First-principles data

rock-salt NaCl (Fm-3m), at 1 GPa
functional: GGA-PBE
computed smallest direct gap: 5.184 eV
lab value: NaCl (Fm-3m) at ambient pressure: band gap 8.5 eV

KLaTi2O6 (P4/mmm), +3.6% [100]/[001] shear strain
functional: LDA
computed smallest direct gap: 1.932 eV